Computed values

compound  symmetry  experiment  method  remark  result
K5Mo3Re8O31  Amm2  -  r2SCAN meta-GGA  the magnetic order is undecided  lead of parallel spins over the best other order -3 meV per magnetic atom
SnCaNaK  P3̄m1  -  r2SCAN meta-GGA  -  density 2.52 g/cm³; energy above competing phases 50 meV/atom; cohesive energy 2.17 eV/atom
ordered Mg₀.₅Hg₀.₅O  R3̄m  -  r²SCANh  -  formation energy -1.68 eV/atom
Pt₄Na₃K₅As₈  Amm2  -  r²SCAN+rVV10  -  volume 21.9 Å³/atom
ZrAgCs₂F₈  P4/m  -  r2SCAN meta-GGA  -  net magnetic moment 0.00 μB/atom
Li2EuPb  Fm-3m  -  r2SCAN meta-GGA  -  bulk modulus 32 GPa
TlCaF3  Pm-3m  -  HSE06 hybrid DFT  -  formation energy -3.12 eV/atom
cubic Laves phase Pt₂La  -  -  GGA-PBE  -  shear modulus 60.1 GPa; Young's modulus 158 GPa
MgClF  Pmmn  -  r2SCAN meta-GGA  -  volume 18.1 Å³/atom
PbCO3  P213  PbCO3 (Pnma): volume = 13.50 Å³/atom (diffraction)  r2SCAN meta-GGA  -  volume 17.8 Å³/atom
CoVO3  P-1  Curie-Weiss temperature = -22 K (triclinic distorted ilmenite, dc susceptibility)  r²SCAN linear response  -  magnon bandwidth by linear response 160 meV; Curie-Weiss temperature by linear response 19 K; magnon speed by linear response 12.0 km/s; mean-field Néel temperature by linear response 272 K
ZnBe2N2  Amm2  -  HSE06 hybrid DFT  -  formation energy -0.72 eV/atom
FeVMoO7  P63  -  r²SCAN+U  -  net magnetic moment 0.00 μB/atom
NiMnH  P4/mmm  -  r2SCAN meta-GGA  -  largest atomic moment 3.28 μB; magnetisation 0.00 T; size of the spin polarisation at Fermi level 0.0 %; lead of parallel spins over the best other order -31.5 meV per magnetic atom
CoH₃TeO₆  P6₃  -  r²SCAN+rVV10  -  formation energy -1.10 eV/atom
AlKS₂  P2₁2₁2₁  -  r2SCAN meta-GGA  -  formation energy -1.47 eV/atom